PbHgSeTe [R3m], at 2 GPa
functional: DFT-PBEsol
a-axis length: 4.260 Å
c-axis lattice parameter: 20.40 Å
D_calc: 9.546 g/cm^3
⟨dNN⟩: 2.930 Å
mean distance between the mercury site and the 6 closest atoms: 2.927 Å

Ga2O3 [Ia-3]
functional: DFT-PBE
a-axis length: 9.415 Å
D_calc: 5.967 g/cm^3
⟨dNN⟩: 1.969 Å
minimum first-shell distance around O: 1.963 Å
maximum first-shell O–neighbour separation r_max: 2.084 Å
experimental value: Ga2O3 (Ia-3): a = 9.255 Å (film, X-ray diffraction); Ga2O3 (alpha, R-3c): density = 6.44 g/cm³

Al3C4Ta3 [#164], pressurized to 5 GPa
functional: DFT-PBEsol
a-axis length: 3.090 Å
c-axis lattice parameter: 14.74 Å
D_calc: 9.149 g/cm^3
⟨dNN⟩: 2.087 Å
mean first-shell distance at the Al site: 2.076 Å

F7MnNa2Ni [#74]
functional: PBE+U
a-axis length: 7.401 Å
lattice constant b: 10.46 Å
c-axis lattice parameter: 7.434 Å